DFT results

Crystal  Symmetry  Method  Remark  Magnetic moment [μB per atom]  measured
MgHfZn2 intermetallic  Cmcm  r²SCAN  -  0.00  -
tantalum osmium carbide (Ta38Os14C33)  P-3  PBEsol  -  0.00  -
tungsten germanide (W3Ge)  P4/nmm  r²SCAN  -  0.00  -
NiCr2O4  I41/amd  r2SCAN+U  the magnetic order is undecided  0.14  net moment = 0.0429 μB/atom
magnesium dimolybdate  P2_1/c  r²SCAN  -  0.00  -
bismuth tin chloride (BiSnCl5)  P6_3/m  r2SCAN+rVV10  -  0.00  -
tricopper silicide  Pmmn  r²SCAN  -  0.00  -
potassium chromium manganese phosphide (K3CrMn2P3)  Cmme  r²SCAN  -  0.00  -
nickel niobium oxide (Ni2NbO5)  Pbca  r2SCAN+U  -  0.00  -
tungsten nickel phosphide (WNi3P5)  Pm  r2SCAN+rVV10  -  0.00  -
BaTiS3  P63cm  r2SCANh  -  0.00  -
barium tin oxide (BaSn2O5)  I-4m2  r²SCAN  -  0.00  -
Mg3TiO5  Cmcm  r²SCAN  -  0.00  -
SrRu2O6  P-31m  HSE06  -  0.00  -
iron boride (FeB3)  P-6m2  r²SCAN  -  0.37  -
Fe4Al5 intermetallic  P4/m  r²SCAN  -  0.00  -
In7Si2  C2/m  r²SCAN  -  0.00  -
bismuth platinum oxide (Bi2PtO6)  P6_3/mcm  r2SCAN+rVV10  -  0.00  -
zirconium ruthenium fluoride (ZrRuF8)  P2/m  r2SCAN+rVV10  the magnetic order is undecided  0.20  -
Na2Cd2OTe2  I4/mmm  r²SCAN  -  0.00  -
Ga2C4N4(N2)(CN2)2  Cmcm  r2SCAN+rVV10  -  0.00  -
silver orthovanadate  R-3  r²SCAN  -  0.00  -
calcium iron niobium oxide (Ca2FeNbO6)  C2/c  r²SCAN  -  0.00  -
IrO(NO3)2  P4_1  r2SCAN+rVV10  -  0.00  -
Li3Cr4O8  P1  r2SCAN+U  -  0.33  -
Zr(HPO4)F2  C2/m  r2SCAN+rVV10  -  0.00  -
cobalt germanide (Co7Ge3)  C2/m  r²SCAN  -  1.00  -
aluminum niobium nitride (AlNb2N3)  R-3m  r²SCAN  -  0.00  -
spinel iron orthogermanate  -  r2SCAN+U  -  0.00  -
Sn2VO4  P42/mbc  r2SCAN+U+rVV10  -  0.00  -
CuNOF4  Cc  r2SCAN+U  -  0.00  -
Mn2HfSe4  P21/m  r2SCAN+rVV10  -  0.00  -